Relaxed structures from a DFT study of La on Si's site in GeSi (F-43m)

They can include metastable forms and reference structures, such as a clean host or a free molecule. Learned potentials proposed many of the starting structures, and made any amorphous part.

A periodic cell (Ge27LaSi26, charge -1), relaxed in r2SCAN with forces of up to 0.17 eV/Å left:
54
Lattice="-8.3202 0 8.3202 0 8.3202 8.3202 -8.3202 8.3202 0" pbc="T T T"
Ge -2.841 5.551 2.768
Ge -0.675 3.341 3.473
Si -6.886 6.949 4.076
Si -9.701 9.527 4.139
Si -4.136 4.099 4.179
Ge -5.55 5.556 5.467
Ge -8.284 8.218 5.537
Ge -2.767 8.288 5.548
Ge -11.108 10.932 5.54
Ge -5.523 11.01 5.535
Ge -8.311 13.866 5.622
Si -6.958 4.183 6.851
Si -9.715 6.881 6.928
Si -4.145 6.884 6.919
Si -6.947 9.662 6.923
Si -9.746 12.415 6.889
Si -12.517 9.528 6.954
Ge -4.809 3.392 7.607
Ge -8.315 5.512 8.324
Ge -5.531 8.28 8.299
Ge -2.755 11.007 8.304
Ge -8.335 11.06 8.303
Ge -5.551 13.833 8.325
Ge -11.015 13.872 8.322
Ge -11.103 8.218 8.359
Ge -16.456 8.42 8.501
Si -9.781 4.175 9.681
Si -6.932 6.923 9.708
Si -9.715 9.663 9.691
Si -4.153 9.656 9.719
La -15.226 10.858 9.693
Si -6.937 12.435 9.701
Si -9.622 15.27 9.654
Si -12.557 6.942 9.756
Si -12.397 12.515 9.753
Ge -14.033 8.415 10.918
Ge -11.086 16.526 11.049
Ge -8.338 8.284 11.108
Ge -11.101 11.013 11.115
Ge -5.54 11.056 11.097
Ge -13.867 13.846 11.101
Ge -8.313 13.836 11.086
Si -12.518 9.578 12.438
Si -9.713 6.884 12.494
Si -6.918 9.659 12.486
Si -9.686 12.429 12.47
Si -12.468 15.199 12.495
Si -15.215 12.505 12.563
Ge -8.332 11.008 13.883
Ge -11.089 13.786 13.871
Ge -13.913 16.527 13.875
Si -9.656 9.576 15.301
Si -12.49 12.426 15.272
Si -15.304 15.266 15.336
